Formula, Symmetry, Functional, Computed band gap [eV], experiment
Pb2TeSe, R-3m, r²SCAN+rVV10, 0.80, "PbSe0.5Te0.5 (alloy, Fm-3m): band gap 0.3 eV (300 K, optical gap)"
Sn4GeTe4Se, "R3m, rhombohedral", HSE06, 0.35, -
V3TiC4, "Pm-3m, cubic", r²SCAN, 0.00, -
NASICON-type KHf2P3O12, -, evGW0, 8.96, -
CaZn2As2, P-3m1, HSE06, 1.29, -
CuAu-I AlGaAs2, -, HSE06, 1.84, -
wolframite-type indium tantalate, -, r²SCAN, 4.26, -
NiHf3Si3, "C2/m, monoclinic", r²SCAN, 0.00, -